How well do first-principles methods describe alpha-CsSb (P212121)?

Band gap
- calculated, LDA: 0.56 eV
- calculated, HSE06: 1.09 eV
- calculated, rev-vdW-DF2: 0.52 eV
- calculated, PBE: 0.56 eV
- calculated, r2SCAN: 0.81 eV
- calculated, revTPSS: 0.70 eV
- calculated, PBEsol: 0.55 eV
- measured: 0.8 eV

Density
- calculated, PBE: 4.24 g/cm³
- calculated, r2SCAN: 4.38 g/cm³
- calculated, HSE06: 4.34 g/cm³
- measured: 4.58 g/cm³ (X-ray)

Volume
- calculated, HSE06: 48.71 Å³/atom
- calculated, PET-OMat-S (machine-learned potential): 49.87 Å³/atom
- calculated, LDA: 43.9 Å³/atom
- calculated, PBEsol: 45.64 Å³/atom
- calculated, r2SCAN: 48.33 Å³/atom
- calculated, PBE: 49.92 Å³/atom
- measured: 46.16 Å³/atom (diffraction)